According to HSE06@PBE, neutral S_Pt in SnPtS4 [Imma, orthorhombic] (24-atom cell) has a theoretical largest gap near EF of 1.457 eV and a theoretical HOMO-LUMO gap of 1.457 eV.
At the DFT (PBEsol) level, zircon-type BTaO4 shows a lattice parameter along the a axis of 6.221 Å, a c-axis length of 5.491 Å, a mass density of 7.993 g/cm3, a mean nearest-neighbour (NN) spacing of 1.567 Å and a shortest interatomic distance of 1.472 Å. In the lab, it shows a = 6.213, c = 5.486 Å (zircon type) and a density of 7.86 g/cm³ (behierite).
According to PBE+D3(BJ), Re_Mo in ordered W0.5Mo0.5S2 [P-6m2, hexagonal] (1 in 4) (remark: doubtful) has a net spin magnetization integrated over the cell of 0.122 Bohr magnetons and a largest local magnetic moment (spin contribution) of 0.052 Bohr magnetons.
At the PET-OMat-S (machine-learned potential) level, HfTiGeSi3 [C2, monoclinic] shows an arithmetic mean of the Voigt and Reuss shear moduli of 87.55 GPa and a Hill-averaged Young's modulus of 213.5 GPa.
According to PBEsol+D3, Ga6AsP4N [P1, triclinic] has an enthalpy of mixing ΔH_mix from the Cc end members Ga3P2N and Ga3AsP2 of 34.17 meV/atom.
According to DFT (PBE), the (010) surface of InSb [Pmmn, orthorhombic] (9.1 Å film) has a work function of 4.45 eV. Measurements on InSb (zincblende, F-43m) find a work function of 4.8 eV (300 K).
At the DFT (PBE) level, ordered In0.25Al0.75N [P3m1, trigonal] shows a theoretical largest gap near EF of 1.325 eV and a theoretical HOMO-LUMO gap of 1.325 eV.
According to DFT (PBE), the (111) surface of CaF2-type NiSi2 (6.2 Å film) has a DOS at EF of 0.606 states/eV per atom.
According to HSE06@PBE, the (0001) surface of alpha-Ga2O3 [R-3c] (6.7 Å film) has a theoretical lowest direct band-gap energy E_dir of 4.939 eV. Experiment gives bulk Ga2O3 (corundum, R-3c) a smallest direct gap of 5.32 eV.
According to DFT (PBEsol), neutral V_Al in AlAs [Cmc21, orthorhombic] (under -1% of biaxial strain in the (10-10) plane, 32-atom cell, Al-rich) has an E_form of 3.98 eV.
At the PBE+D3 level, S_N (site 1 of 2) in beta-Si3N4 (1 in 16) shows a theoretical largest gap near EF of 3.228 eV and a theoretical HOMO-LUMO gap of 0.000 eV. Experiment gives undoped Si3N4 (amorphous) a band gap of 5.0 eV (stoichiometric).
According to RPBE, the (100) surface of Ru2Ir [Immm] (6.8 Å film) has a density of states N(E) averaged over approximately EF ± 0.2 eV of 1.405 states/eV per atom.
According to DFT (PBEsol), the (010) surface of ordered Mg0.5Zn0.5O [Pmc21, orthorhombic] (22.4 Å film) has an ionization potential of 5.16 eV.
According to LAK, the (11-20) surface of GaAlAsSb [P3m1, trigonal] (4.2 Å film) has an ionization potential of 5.51 eV.
According to DFT (PBE), a film, in (100) orientation, of InBi (about 10 Å thick, with Sb for the outermost Bi) has a work function of 4.03 eV.
According to r2SCAN meta-GGA, the (110) surface of SnGe [F-43m] (10.8 Å film, hydrogen-capped) has an ionization potential of 4.55 eV.
According to DFT (PBEsol), the (0001) surface of Cu2ZrP2 [P-3m1, trigonal] (18.2 Å film) has a work function of 4.63 eV.
According to MACE-MPA-0+D3(BJ) (machine-learned potential), Hg2SiO4 [Fddd] has a mean atomic volume of 14.6 A^3/atom.
At the WC level, P_N (site 3 of 4) in ordered W0.125Mo0.875N [Pmm2, orthorhombic] (12.5% P) shows a density of states N(E) averaged over approximately EF ± 0.4 eV of 0.441 states/eV per atom.
According to r2SCAN meta-GGA, Cs2PbCdBr6 [P4/mmm, tetragonal] has a mean atomic volume of 38.1 A^3/atom.
At the DFT (PBEsol) level, the (11-20) surface of MoP [P-6m2] (8.0 Å film) shows a mean nearest-neighbour (NN) spacing of 2.398 Å, a film thickness (nucleus to nucleus) of 6.641 Å and a shortest interatomic distance of 2.367 Å.
According to DFT-LDA, the (110) surface of Ca2ZnN2 [I4/mmm, tetragonal] (10.0 Å film) has an E_vac − E_CBM of 2.93 eV.
According to DFT (PBEsol), GdScFe4 [F-43m, cubic] (remark: not the ground state) has a lattice parameter along the a axis of 6.987 Å.
At the r2SCAN meta-GGA level, Cs2TeI6 [Fm-3m] shows a lattice parameter along the a axis of 11.90 Å. When it is measured, a = 11.709 Å (300 K, time-of-flight neutron powder diffraction).
At the SevenNet-l3i5 (machine-learned potential) level, YNbO4 [P21, monoclinic] shows an enthalpy of formation of -2.99 eV per atom.
According to DFT (PBEsol), a free-standing 2D crystal of VCrBr5Cl (remark: doubtful: the cell and its end members may not have kept one structure) has an enthalpy of mixing from the two-dimensional end members VCrCl6 and VCrBr6 of the same structure type of 0.418 meV/atom.
According to DFT-LDA, the (11-20) surface of delafossite PdCoO2 [R-3m, rhombohedral] (7.0 Å film) has a work function of 4.93 eV. Measurements on PdCoO2 (R-3m) find a work function of 7.8 eV (single crystal, (0001) face, scanning tunnelling microscopy).
According to BLYP, the (001) surface of wilkmanite (Ni3Se4) (5.3 Å film) has a work function of 4.92 eV.
At the DFT (PBEsol) level, the (111) surface of cubic Ag2O [Pn-3m, cubic] (5.4 Å film) shows a mean nearest-neighbour (NN) spacing of 2.045 Å, a film thickness (nucleus to nucleus) of 4.168 Å and a shortest interatomic distance of 2.018 Å.
At the DFT (PBE) level, Fe2Co5 [C2/m, monoclinic] shows a lattice parameter along the a axis of 7.952 Å, a unit-cell edge length b of 3.532 Å, a c-axis length of 5.638 Å, a mass density of 8.617 g/cm3, a mean nearest-neighbour (NN) spacing of 2.468 Å and a β angle of the conventional unit cell of 98.48 degrees.
At the RPBE level, SrGaAlTe4 [I222, orthorhombic] shows a theoretical largest gap near EF of 0.926 eV and a theoretical HOMO-LUMO gap of 0.926 eV.
According to DFT (PBE), neutral V_Ti (site 3 of 3) in Ti5CP4 [C2/m, monoclinic] (30-atom cell) has a density of states N(E) averaged over approximately EF ± 0.4 eV of 0.457 states/eV per atom.